How well do first-principles methods describe Ce9Ni26P12 (P-6m2)?

Volume: calculated: DFT-r2SCAN 14.27 Å³/atom | expt.: 15.21 Å³/atom (diffraction)